Compound	Symmetry	System	Theory	Remark	Result	measured
lithium tantalum niobium oxide (Li₂TaNbO₆)	R-3	-	GGA-PBEsol	-	volume 10.5 Å³ per atom	-
MnFe₂Ni₃ intermetallic	P4/mmm	+1% biaxial strain in the (001) plane	rSCAN	-	density of states within about 0.2 eV of the Fermi level 0.538 states/eV per atom; spin polarisation near the Fermi level -43.71 %; largest spin moment on one atom 3.445 μB	-
In₂NP	P3m1	-	MACE-MPA-0 (machine-learned potential)	without LO-TO splitting	top optical phonon 473 cm⁻¹	-
Ru2NiAl3	Pmmm	-	PET-OMat-S (machine-learned potential)	-	volume 13.1 Å³ per atom	-
MoRu₂Ge₂Si₄	Cm	-	GGA-PBE	-	density 7.071 g/cm³; mean distance to the nearest neighbour 2.493 Å; lattice constant a 12.41 Å; lattice constant b 3.362 Å; lattice constant c 6.747 Å; β of the conventional cell 112.0 °	-
SnGeTe₄	Cmmm	-	r2SCAN meta-GGA	doubtful: it includes the strain energy of another functional's geometry	energy of formation 0.17 eV per atom	-
Tl₃ClBr₂	P-6m2	-	HSE06@PBE	-	computed smallest direct gap 2.383 eV	-
rock-salt TiN	Fm-3m	-	MACE-MPA-0 (machine-learned potential)	-	energy of formation -1.78 eV per atom	formation enthalpy = -337.9 kJ/mol (fcc metal lattice, 298 K)
barium iron phosphide (BaFe₂P₂)	I4/mmm	-1% biaxial strain in the (100) plane	GGA-PBEsol	-	lattice constant c 12.01 Å; density 6.012 g/cm³; mean distance to the nearest neighbour 2.400 Å; shortest distance from Fe to its first shell of neighbours 2.178 Å; longest distance from Fe to its first shell of neighbours 2.193 Å; strain normal to the (100) plane 0.660 %	unstrained BaFe2P2 (I4/mmm): a = 3.84, c = 12.442 Å
SnPb2Ge3	I-4m2	+4.5% uniaxial strain along [100]	GGA-PBEsol	-	density of states within about 0.2 eV of the Fermi level 0.147 states/eV per atom; energy relative to the unstrained cell 10.41 meV/atom; uniaxial stress, positive in tension 2.465 GPa	-
vanadium tin selenide (VSnSe₄)	P-3m1	-	PBE+D3(BJ)	-	energy of formation -0.44 eV per atom	-
Pb3C2Ge	C2221	-	MACE-MPA-0 (machine-learned potential)	-	volume 22.7 Å³ per atom	-
PdCo₅ intermetallic	P-6m2	-	AM05	-	volume 11.2 Å³ per atom	-
indium gallium aluminum oxide (In₂GaAlO₆)	Cm	-	GGA-PBEsol	-	computed smallest direct gap 2.085 eV	-
21R-SiC	R3m	-2% uniaxial strain along [1-100]	GGA-PBEsol	-	mean transverse strain 0.321 %	-
Dy₁₂Co₂In₃ intermetallic	I4/mmm	-	GGA-PBE	-	volume 27.2 Å³ per atom	-
barium lanthanum niobium oxide (Ba₂LaNbO₆)	Fm-3m	-	HSE06@PBE	-	computed smallest direct gap 4.875 eV	-
magnesium cadmium zinc oxide (MgCdZn₂O₄)	Pm	+1% biaxial strain in the (100) plane	GGA-PBE	doubtful	hole mass (harmonic mean over directions) 0.486 m_e	-
potassium zinc phosphide (K₄ZnP₂)	C222₁	+4.5% biaxial strain in the (001) plane	GGA-PBEsol	doubtful	hole mass (harmonic mean over directions) 1.394 m_e	-
NbHfSrBaO₆	Pmmm	-	GGA-PBE	-	density 6.956 g/cm³; mean distance to the nearest neighbour 2.224 Å; lattice constant a 4.132 Å; lattice constant b 5.843 Å; lattice constant c 5.857 Å; mean distance from the Nb site to its 6 nearest neighbours 2.051 Å	-
BaZrS3	P63/mmc	-	rSCAN	-	computed smallest direct gap 0.225 eV	BaZrS3 (distorted perovskite, Pnma): band gap = 1.81 eV (ceramic, 300 K, photoluminescence)
molybdenum rhenium sulfide (MoReS₄)	P-6m2	-	DFT-LDA	-	density of states within about 0.2 eV of the Fermi level 0.554 states/eV per atom	-
β-Co	-	-1.5% uniaxial strain along [110]	GGA-PBEsol	-	net moment 1.60 μB per atom	unstrained Co (fcc, Fm-3m): saturation moment per atom = 1.7 μB (approximate value)
BaGa2H2	P-3m1	+3% uniaxial strain along [0001]	r2SCAN meta-GGA	doubtful	mean distance to the nearest neighbour 1.883 Å	-
double perovskite NbNdBa₂O₆	-	-	GGA-PBEsol	-	lattice constant a 10.36 Å; lattice constant b 5.985 Å; lattice constant c 6.052 Å; density 6.594 g/cm³; mean distance to the nearest neighbour 2.162 Å; β of the conventional cell 125.3 °	b = 6.045 Å (X-ray powder diffraction, on the paper's own axes); NbNdBa2O6 (Fm-3m): density = 6.534 g/cm³
K₆Cl₅I	Cmmm	-	PET-OMAD-S (machine-learned potential)	-	energy of formation -1.89 eV per atom	-
lead lanthanum iron oxide (PbLaFe₂O₆)	R32	-	GGA-PBEsol	-	energy of formation -1.87 eV per atom	-
Cu₄ClI₃	Cm	+5.4% shear strain between [001] and [010]	GGA-PBEsol	-	computed band gap 0.73 eV	-
hexagonal AlYO₃	P6₃/mmc	-	GGA-PBE	doubtful: it includes the strain energy of another functional's geometry	energy relative to the R32 structure -140.0 meV/atom	-
lithium silver oxide (LiAgO)	C2/c	at 2.5 GPa	GGA-PBEsol	-	computed band gap 0.74 eV	-
copper aluminum chromium sulfide (CuAlCr₄S₈)	F-43m	+2% uniaxial strain along [111], other dimensions held	GGA-PBE	-	net moment 0.86 μB per atom	-
MnPbCl₂I₂	-	atomically thin sheet	r2SCAN meta-GGA	-	electron affinity 3.36 eV	-